DFT results

When LaYAl2O6 in R32, rhombohedral (under biaxial strain of -1% in the (0001) plane) is calculated with HSE06@PBE, the theoretical E_g is 6.58 eV.
We ran PET-MAD-S 1.6+D3(BJ) (machine-learned potential) on CuPt-ordered In2PAs in R3m (+0.5% uniaxial strain along [0001]) (remark: without LO-TO splitting) and found that its top zone-centre optical mode is 302 cm⁻¹.
When ordered La2S1.5Te1.5 in R3m, rhombohedral is calculated with PBE+D3(BJ), the heat of formation is -1.75 eV/atom.
When Fe4Co in Fmmm, orthorhombic (uniaxial strain ∥ [100]: +3%) is calculated with GGA-PBEsol, the longest center-to-vertex distance in the Co coordination polyhedron is 2.428 angstrom and the mean transverse strain ε_trans is -1.040 %.
We ran HSE06@PBE on K6ZnTe4 in P63mc (-2% biaxial strain in the (0001) plane) and found that its theoretical lowest direct band-gap energy E_dir is 2.428 eV.
When HfZrNb2O8 in P2, monoclinic (at the lattice parameters of HfZrTi2O8) is calculated with r²SCAN (remark: doubtful), the DOS within ~0.4 eV of E_F is 0.489 states/eV per atom.
We ran SCAN on AgSe in Cccm (remark: doubtful: it includes the strain energy of another functional's geometry) and found that its energy relative to the C2/c phase is -6.71 meV/atom.
We ran GGA-PBE on Al in P6/mmm, hexagonal and found that its DOS within ~0.2 eV of E_F is 0.433 states/eV per atom, its ⟨v_F⟩ is 14.14 10⁵ m/s, its direction-averaged ω_p is 12.58 eV, its in-plane Drude plasma frequency is 12.90 eV, its unscreened plasma frequency along c is 11.91 eV and its directionally averaged resistivity–mean free path product is 4.954 10⁻¹⁶ Ω m². When Al (Fm-3m) is measured, the plasma energy is 14.98 eV, the plasma energy is 15 eV, the plasma energy is 12.5 eV (Drude fit to optical data) and the product of resistivity and mean free path is 7.6 10⁻¹⁶ Ω m² (single crystal, by Fuchs' model, residual resistivity against thickness).